In experiments on La2CoTiO6 (P21/c), the ordered moment is 2.88 μB (for Co, 1.5 K, neutron powder diffraction). rVV10+U gives La2CoTiO6 (Fm-3m) an average DOS within approximately ±0.2 eV of the Fermi level of 0.207 states/eV per atom, a DOS spin polarization near E_F of 99.95 % and a highest spin moment of any atom of 0.933 Bohr magnetons.